Simulation summary

| crystal | space group | theory | result | experimental value |
|---|---|---|---|---|
| 2H-VTe2 | - | rVV10 | V/N 27 Å³/atom | VTe2 (C2/m): volume 24.47 Å³/atom (diffraction) |
| Pd4CuAgSn2 | P4/nmm, no. 129 | TASK | refractive index n (λ = 589 nm) 1.040; refractive index n (λ = 193 nm) 1.720; absorption index k at 193 nm 1.602 | - |